Compound	Symmetry	Case	experiment	Functional	Remark	Result
Lu2Sc2InN5	R3m, No. 160	-	-	r²SCAN+D3(BJ)	-	average electron effective mass 0.35 m0
CuAl	Pm-3m, No. 221	+2.4% isotropic strain within the (001) plane	-	LDA	doubtful	E(ε) − E(0) -6.421 meV/atom
AgCuHfSe3	Cmcm, No. 63	-	-	optB88-vdW	-	E_f -0.7 eV/atom
Ge4SnSSe4	R3m, No. 160	uniaxially strained by +0.75% along [1-100]	-	PET-MAD-S 1.6 (machine-learned potential)	-	frequency of the lowest Γ-point optical mode (negative values denote imaginary frequencies) 36.45 cm⁻¹
GaAlP2	P3m1	+3% uniaxial strain along [11-20]	-	PBEsol on HSE06 bands + spin-orbit coupling	doubtful	hole mobility parallel to the applied stress at 300 K 148.8 cm²/Vs
Cs2Cd2SPo2	C2/m	+3% uniaxial strain along [001], other dimensions held	-	B1WC	-	theoretical band gap 1.7 eV
LaPd2Ga	P63/mmc, No. 194	-	-	r²SCAN	-	E_f -0.9 eV/atom
MgZn2SeTe2	P3m1, No. 156	-	-	PBEsol+U	-	hole effective mass (harmonic mean over directions) 0.282 m0
Ca2VO3	Immm, No. 71	uniaxially strained by +1.6% along [010]	-	HLE16	-	theoretical band gap 1.5 eV
NaBaAlH6	F-43m, No. 216	-	-	PBEsol	-	volume per atom 12 Å³ per atom
strontium oxide	P63/mmc, No. 194	initially wurtzite	SrO (Fm-3m): volume 14.99 Å³/atom (diffraction)	LDA	-	volume per atom 19 Å³ per atom
hexagonal cadmium selenide	-	uniaxially strained by -1.5% along [11-20]	unstrained CdSe (hexagonal, P63mc): band gap 1.74 eV	optB86b-vdW	-	theoretical band gap 0.4 eV
BaCa2I4Br2	C2, No. 5	-	-	LDA	doubtful: it includes the strain energy of another functional's geometry	mixing enthalpy with respect to P-31m BaCa2Br6 and P-31m BaCa2I6 0.300 meV/atom
TiZr2Si2	P4/mbm	on the lattice of TiTa2Si2	-	r²SCAN	-	phonon-limited in-plane resistivity ρab at 300 K 35.69 uOhm cm; phonon-limited resistivity along the c axis at 300 K 29.07 uOhm cm; electron-phonon coupling parameter 0.419; electron mean free path λ (300 K) 3.868 nm
Hf2NbBi	P4/mmm, No. 123	-	-	AM05	-	volume per atom 21 Å³ per atom
ordered Ga0.8Al0.2As	R3m, No. 160	-	-	rMS-RPBEl	doubtful: it includes the strain energy of another functional's geometry	E_f -0.4 eV/atom
Sr2RuAlO6	Fm-3m	+1.5% biaxial strain in the (001) plane	-	HSE06	not the ground state; without LO-TO splitting	top zone-centre optical mode 825 cm⁻¹
PdAl2	Fm-3m, No. 225	+3.6% isotropic strain within the (001) plane	-	r²SCAN	-	frequency of the lowest Γ-point optical mode (negative values denote imaginary frequencies) 222.4 cm⁻¹
wurtzite boron phosphide	-	-	BP (F-43m): thermal conductivity 540 W/(m K); BP (cubic, F-43m): thermal conductivity 500 W/(m K) (298 K)	r²SCAN	-	frequency of the lowest Γ-point optical mode (negative values denote imaginary frequencies) 224.8 cm⁻¹; average κL at 300 K 401.8 W/m·K; κ_lat ⊥ c at 300 K 425.3 W/m·K; c-axis lattice thermal conductivity at 300 K 354.7 W/m·K; average lattice thermal conductivity of the isotopically pure crystal at 300 K 436.2 W/m·K
TaRhNi2	I4/mmm, No. 139	-	-	r²SCAN	doubtful: the average over energy may be far from the value at the Fermi level itself, and can even change the other way	average DOS within approximately ±0.2 eV of the Fermi level 0.764 states/eV per atom
Sc3CoIn2	P4/mmm, No. 123	-	-	BEEF-vdW	without LO-TO splitting	top zone-centre optical mode 259 cm⁻¹
Hf2AlB6	P6/mmm, No. 191	-	-	MACE-MPA-0 (machine-learned potential)	-	G_Hill 138.3 GPa; E_VRH 331.4 GPa; C11 424.6 GPa; C12 99.68 GPa; C13 98.17 GPa; C33 252.0 GPa
Mo2AuC	R-3m, No. 166	lattice parameters set to Nb2AuC values	-	HSE06	-	theoretical band gap 0.0 eV
ZrNbNiSi3	Amm2	-	-	LDA	-	E_f -0.6 eV/atom
NiB4	R-3m, No. 166	-	-	TM	-	E_f -0.1 eV/atom
ordered Ba0.8Ca0.2Se	R-3m, No. 166	+2.25% shear deformation between [0001] and [1-100]	-	r²SCAN	-	E(ε) − E(0) 1.752 meV/atom; shear stress σs 0.729 GPa
ScIn2AlN4	I-4	-	-	r²SCAN	without LO-TO splitting	top zone-centre optical mode 664 cm⁻¹
SrCF	C2/m, No. 12	-	-	PBEsol	-	E_f -1.9 eV/atom
In2Ga3BP6	Pmm2, No. 25	-	-	GFN1-xTB (tight binding)	-	G_Hill 35.66 GPa; E_VRH 93.40 GPa; Poisson's ratio νH in the Hill approximation 0.310; HV (empirical estimate) 5.384 GPa; polycrystalline P-wave velocity 5.641 km/s; vt (polycrystal) 2.961 km/s
RbPbSbCl6	P312, No. 149	-	-	PBEsol+D3	doubtful: it relaxed to a cell whose proportions differ from the given one's by over 8%	volume per atom 33 Å³ per atom
Sn3NiN	Cmcm, No. 63	-	-	optB88-vdW	-	theoretical band gap 0.0 eV
ordered BaSe0.25Te0.75	Cmmm, No. 65	-1.6% isotropic strain within the (001) plane	-	r²SCAN	-	distance from tellurium to the furthest atom in its first coordination sphere 3.538 Å; ε⊥ (normal to the (001) plane) 1.199 %